PBE predicts that InGa6YN8 (P-42m) has a crystallographic density D_x of 5.842 g/cc, an avg. NN distance r_NN of 2.019 Å, a cell parameter a of 4.707 Å, a c of 9.419 Å and an average distance from the Y site to its 4 nearest neighbors of 2.199 Å. PBE predicts that CoF2 (P42/mnm) has a crystallographic density D_x of 4.458 g/cc, an avg. NN distance r_NN of 2.033 Å, a cell parameter a of 4.738 Å, a c of 3.217 Å and an average distance from the Co site to its 6 nearest neighbors of 2.064 Å. In the lab, CoF2 (P42/mnm) shows a density of 4.46 g/cm³ (tetragonal) and a = 4.7, c = 3.18 Å (rutile). PBE predicts that CSn3 (R3m) has a crystallographic density D_x of 6.438 g/cc, an avg. NN distance r_NN of 2.385 Å, a cell parameter a of 3.483 Å, a c of 27.11 Å and a d_avg (Sn site to first-shell neighbours) of 2.769 Å. PBE predicts that AuBO2 (R-3m) has a crystallographic density D_x of 10.31 g/cc, an avg. NN distance r_NN of 1.955 Å, a cell parameter a of 2.619 Å, a c of 19.49 Å and an average distance from the B site to its 6 nearest neighbors of 1.733 Å. PBE predicts that AsBa2S6Ta (R-3) has a crystallographic density D_x of 4.954 g/cc, an avg. NN distance r_NN of 2.603 Å, a cell parameter a of 7.085 Å, a c of 16.72 Å and an average distance from the As site to its 6 nearest neighbors of 2.560 Å. PBEsol predicts that Rb5Cl3Br2 (Immm) has a crystallographic density D_x of 3.108 g/cc, an avg. NN distance r_NN of 3.291 Å, a cell parameter a of 4.701 Å, a b of 6.680 Å, a c of 23.60 Å and an average distance from the Rb site to its 6 nearest neighbors of 3.335 Å. PBE gives sulvanite-type Cu3NbS4 (P-43m) a crystallographic density D_x of 4.020 g/cc, an avg. NN distance r_NN of 2.340 Å, a cell parameter a of 5.541 Å and an average distance from the Nb site to its 4 nearest neighbors of 2.320 Å. Experiment gives it a = 5.5 Å (294 K, diffraction). rev-vdW-DF2 predicts that CdCl2-type Cl2Ni has a crystallographic density D_x of 3.685 g/cc, an avg. NN distance r_NN of 2.384 Å, a cell parameter a of 3.450 Å, a c of 17.00 Å and an average distance from the Ni site to its 6 nearest neighbors of 2.384 Å. In the lab, it shows a density of 3.55 g/cm³ and a = 3.481, c = 17.3 Å (CdCl2 type, 298 K).